Computed values

CaIrSn (space group P4/nmm, No. 129), (001) biaxial strain, ε = +1.5% by r²SCAN (remark: without LO-TO splitting) => ω_max(Γ) 208 1/cm
MoRu7 (space group P-6m2, No. 187) by GGA-PBEsol (remark: without LO-TO splitting) => ω_max(Γ) 261 1/cm
KGaSe2 (space group C2/c, No. 15) by r²SCAN (remark: without LO-TO splitting) => ω_max(Γ) 285 1/cm
Cs2Pb2I2Cl3Br (space group Amm2, No. 38) by LDA (remark: without LO-TO splitting) => ω_max(Γ) 226 1/cm
CrAlH6 (space group R-3, No. 148) by GGA-PBEsol (remark: without LO-TO splitting) => ω_max(Γ) 1884 1/cm
HfPt2S4Se2 (space group P-3m1) by rev-vdW-DF2 (remark: without LO-TO splitting) => ω_max(Γ) 329 1/cm
ZrS2 (space group Pbca, No. 61) by GGA-PBEsol (remark: without LO-TO splitting) => ω_max(Γ) 397 1/cm; vs measured: ZrS2 (P-3m1): highest zone-centre phonon 335 cm⁻¹ (Raman at room temperature)
Fr2MoAgCl6 (space group Fm-3m), on the lattice of Fr2MoAgBr6 by r²SCAN (remark: without LO-TO splitting) => ω_max(Γ) 258 1/cm